Simulation summary

ordered W0.5Mo0.5N in Imm2 (uniaxial [010] strain of +2.4%, laterally clamped) was studied in GGA-PBE, where its density of states within about 0.4 eV of the Fermi level equals 0.579 states/eV per atom, its energy relative to the unstrained cell equals 12.05 meV/atom and its uniaxial stress, positive in tension equals 15.40 GPa.
Within r²SCAN+rVV10, Bi1 O6 Sn2 Ta1 in Pmm2 is found to have an energy of formation of -1.8 eV per atom.
Fe1 La3 O6 in P3m1 was studied in GGA-PBE, where its net moment equals 0.5 μB per atom.
Within GGA-PBE, a freestanding sheet of Ga1 Te1 (+3% in-plane uniaxial strain perpendicular to the shortest lattice vector) is found to have a computed smallest direct gap of 1.415 eV.
Within vdW-DF-C09, O8 Si3 Zr1 in C2/m is found to have a hole mass (harmonic mean over directions) of 1.613 m_e.
Within PBE+D3(BJ), ordered MoSe1.5Te0.5 in P3m1 (-1.6% isotropic strain within the (0001) plane) (remark: without LO-TO splitting) is found to have a top optical phonon of 347 cm⁻¹.
Cl16 Ga4 Hg11 P4 in C2/m ([001] axis strained uniaxially by -1%) was studied in PET-OMAD-S (machine-learned potential), where its energy relative to the unstrained cell equals 0.247 meV/atom and its uniaxial stress, positive in tension equals -0.233 GPa.
C1 N3 Ti4 in Cmmm was studied in GGA-PBE, where its lattice constant a equals 6.039 Å, its lattice constant b equals 8.547 Å, its lattice constant c equals 3.017 Å, its density equals 5.236 g/cm³, its mean distance to the nearest neighbour equals 2.125 Å and its shortest distance from C to its first shell of neighbours equals 2.114 Å.
Within r²SCAN+rVV10, Re2O4Cl5 in P1 (+1.5% biaxial strain in the (001) plane, other dimensions held) is found to have a net moment of 0.1 μB per atom.
Within MACE-MPA-0 (machine-learned potential), Au1 In2 Sb2 in Aea2 is found to have an energy of formation of -0.1 eV per atom.
Within PET-MAD-S 1.6 (machine-learned potential), ZrTaWC3 in P-3m1 (-2.4% uniaxial strain along [1-100]) is found to have a volume of 11 Å³ per atom.
Within GGA-PBEsol, NbMoO5 in Amm2 (+2.4% biaxial strain in the (001) plane) is found to have a volume of 14 Å³ per atom.
CsCl-type YZn was studied in GGA-PBEsol, where its density equals 5.872 g/cm³, its mean distance to the nearest neighbour equals 3.049 Å, its lattice constant a equals 3.520 Å and its mean distance from the Y site to its 8 nearest neighbours equals 3.049 Å. Experiment gives it a = 3.577 Å (CsCl type, 298 K).
Within GGA-PBEsol, Bi3Sb5 in R3m (+0.75% biaxial strain in the (0001) plane) is found to have a lattice constant a of 8.883 Å, a lattice constant c of 11.25 Å, a density of 8.006 g/cm³, a mean distance to the nearest neighbour of 2.969 Å, a shortest distance from Sb to its first shell of neighbours of 2.934 Å and a longest distance from Sb to its first shell of neighbours of 3.440 Å.
Pt1 Rh1 Ru2 in P3m1 was studied in SevenNet-0 (machine-learned potential), where its shear modulus (Hill average) equals 51.33 GPa, its Young's modulus (Hill average) equals 144.5 GPa, its elastic constant C11 equals 346.8 GPa, its elastic constant C12 equals 247.3 GPa, its elastic constant C13 equals 203.8 GPa and its elastic constant C33 equals 354.2 GPa.
Within PBE+D3(BJ), Nb3MoS8 in Cm (+2.4% biaxial strain in the (100) plane, other dimensions held) is found to have a density of states within about 0.4 eV of the Fermi level of 0.531 states/eV per atom, an energy relative to the unstrained cell of 15.10 meV/atom and a mean in-plane stress, positive in tension of 5.607 GPa.
Within SevenNet-0 (machine-learned potential), O2 Sn1 in C2221 is found to have a volume of 24 Å³ per atom. Measurements on O2 Sn1 (P42/mnm) find a volume of 11.91 Å³/atom (diffraction).
Within PBE+SOC, C1 Li6 Se1 in P-6m2 is found to have a density of states within about 0.2 eV of the Fermi level of 0.100 states/eV per atom.
A freestanding sheet of S2 W1 (strained +2% along both in-plane axes) was studied in r²SCAN, where its electron affinity equals 4.3 eV.
Cd1 Hg1 S1 Se1 in P3m1 was studied in RPBE+U (remark: without LO-TO splitting), where its top optical phonon equals 226 cm⁻¹.
Within LAK, O5 P1 Ta1 in C2/c is found to have a computed smallest direct gap of 4.279 eV.
Within PET-OMAD-S (machine-learned potential), ordered Si0.5Ge0.5 in P-3m1 is found to have a volume of 21 Å³ per atom.
Within LDA, Na2 Nb1 O6 Ta1 in Fm-3m (at a pressure of 2.5 GPa) is found to have a volume of 12 Å³ per atom.
Within optB88-vdW, Cd1 Sr1 in R-3m (remark: doubtful: it relaxed to a cell whose proportions differ from the given one's by over 8%) is found to have a computed band gap of 0.0 eV.
Within optB88-vdW, HfZr2VO8 in P-4m2 is found to have a net moment of 0.1 μB per atom.
Within r²SCAN, ZrS in P4/nmm is found to have a density of states within about 0.2 eV of the Fermi level of 0.656 states/eV per atom.
Within GGA-PBEsol, As1 Ca1 I1 Mg1 in Pmm2 (+1.5% isotropic strain within the (001) plane) is found to have a longest distance from I to its first shell of neighbours of 3.133 Å and a strain normal to the (001) plane of -2.177 %.
Al1 O2 Rb1 in Fd-3m was studied in GGA-PBEsol, where its lowest optical phonon at the zone centre (negative if imaginary) equals -143.0 cm⁻¹, its mean electronic relative permittivity equals 2.842, its long-wavelength refractive index (mean over directions) equals 1.686 and its birefringence (extraordinary less ordinary index) equals 0.000.
Within GGA-PBE, C4 Si2 Ta1 Zr5 in P-3m1 is found to have a density of states within about 0.4 eV of the Fermi level of 0.279 states/eV per atom.
Al1 Ga2 P2 Sb1 in P3m1 (at the lattice parameters of Ga2AlAs2Sb) was studied in GGA-PBEsol, where its shear modulus (Hill average) equals 36.17 GPa, its Young's modulus (Hill average) equals 86.96 GPa, its elastic constant C11 equals 99.88 GPa, its elastic constant C12 equals 27.51 GPa, its elastic constant C13 equals 17.40 GPa and its elastic constant C33 equals 113.3 GPa.
A freestanding sheet of Cr3 S4 was studied in GGA-PBEsol, where its density of states within about 0.2 eV of the Fermi level equals 0.576 states/eV per atom, its spin polarisation near the Fermi level equals 58.91 % and its largest spin moment on one atom equals 2.871 μB.
Fe3 Ni2 in C2/m (-1.2% isotropic strain within the (100) plane) was studied in EAM (force field) (remark: doubtful: this method may have relaxed the cell to another structure than the given one), where its energy relative to the unstrained cell equals 2.918 meV/atom and its mean in-plane stress, positive in tension equals -3.317 GPa.